Simulation summary

Hg5 S2 Se2 Te1(100) (space group Imm2), film thickness 8.7 Å by PBE (remark: doubtful: it includes the strain energy of another functional's geometry) → specific surface energy 0.10 J m-2
Ge1 N8 Si4 Zr1 (space group C2/m) by PBEsol (remark: doubtful) → harmonic mean of the directional hole effective masses 0.646 mₑ
TaSe2 (tantalum(IV) selenide) (space group P6_3/mmc), sheet, 4-layer stack by PBE+D3(BJ) → work function Φ 5.41 eV [experiment: TaSe2 (P63/mmc): work function 5.5 eV (film, 4 layers, in-situ ultraviolet photoemission)]
TaNbPt2SSe7 (space group Pm) by MS2 (remark: doubtful: it includes the strain energy of another functional's geometry) → energy of mixing ΔE_mix (reference states: Ta2Pt2SSe7 and Nb2Pt2SSe7, both in space group Pm) 3.503 meV atom⁻¹
hexagonal gallium monotelluride, sheet, 4-layer stack by r2SCAN+D3(BJ) → E_vac − E_CBM 4.19 eV
FePtNi2 (space group Pmmm), (110) surface, 4.1 Å film by vdW-DF-cx (remark: doubtful: it includes the strain energy of another functional's geometry) → specific surface energy 2.46 J m-2
As1 K2 Sb1 Sn2(11-20) (space group P3m1), film thickness 8.7 Å by PBE → specific surface energy 0.31 J m-2
B1 lead monotelluride(001), film thickness 19.7 Å by HSE06 → E_vac − E_CBM 3.50 eV [experiment: PbTe (Fm-3m): electron affinity 4.7 eV]
Al2 N5 Sc3 (space group C2/m) by SevenNet-0 (machine-learned potential) → average volume per atom 10.4 Å3/atom
wurtzite aluminum monophosphide(11-20) (space group P6_3mc), film thickness 3.9 Å by PBE → mean NN distance 2.308 Å, slab thickness between the outermost nuclei 2.275 Å, shortest interatomic distance 2.308 Å
TiO2 (space group Pnma) by PBEsol → ΔEf -3.10 eV atom⁻¹ [experiment: TiO2 (rutile, P42/mnm): formation enthalpy -939.73 kJ/mol (298.15 K)]
C1 N4 Ti5 (space group C2/m), neutral nitrogen-site vacancy (VN) (site 1 of 2), 30-site supercell by r2SCAN → mean outward displacement of first-shell atoms from the defect site 0.086 Å, maximum change in position of a host atom 0.104 Å